When HfZrO<sub>3</sub>S (P2<sub>1</sub>/c) is calculated with DFT (r2SCAN), the cell volume per atom is 12.7 A^3/atom.
When SrBi<sub>2</sub>O<sub>4</sub> (Pbam) is calculated with r2SCAN+rVV10, the cell volume per atom is 20.1 A^3/atom.
We ran DFT (r2SCAN) on BaMgPt<sub>2</sub>O<sub>6</sub> (C2/m) and found that its cell volume per atom is 15.1 A^3/atom.
When GdTiMoO6 (P212121) is calculated with r2SCAN+U, the cell volume per atom is 11.8 A^3/atom.
When Sc<sub>2</sub>Pt<sub>2</sub>BiSb (P-4m2) is calculated with hybrid DFT (HSE06), the cell volume per atom is 21.9 A^3/atom.
We ran DFT (r2SCAN) on PdBr2 (Pnnm) and found that its cell volume per atom is 29.6 A^3/atom. In the lab, PdBr2 (C2/c) shows a volume of 27.39 Å³/atom (diffraction).
When InGaP2 (P3m1) is calculated with DFT (r2SCAN), the cell volume per atom is 23.0 A^3/atom.
When Be<sub>7</sub>SiN<sub>6</sub> (Pmm2) is calculated with DFT (r2SCAN), the cell volume per atom is 7.1 A^3/atom.
We ran r2SCAN+rVV10 on NaLiIn<sub>2</sub>Se<sub>2</sub>S<sub>2</sub> (P-3m1) and found that its cell volume per atom is 21.2 A^3/atom.
When ZrTiV<sub>2</sub>O<sub>6</sub> (R3) is calculated with r2SCAN+U, the cell volume per atom is 11.2 A^3/atom.
When Sr<sub>2</sub>OI<sub>2</sub> (Ibam) is calculated with DFT (r2SCAN), the cell volume per atom is 32.2 A^3/atom. Experiment gives it a volume of 31.09 Å³/atom (173 K, diffraction).
We ran HSEsol on Rh<sub>2</sub>SiAs<sub>2</sub>Te (P2<sub>1</sub>) and found that its cell volume per atom is 17.6 A^3/atom.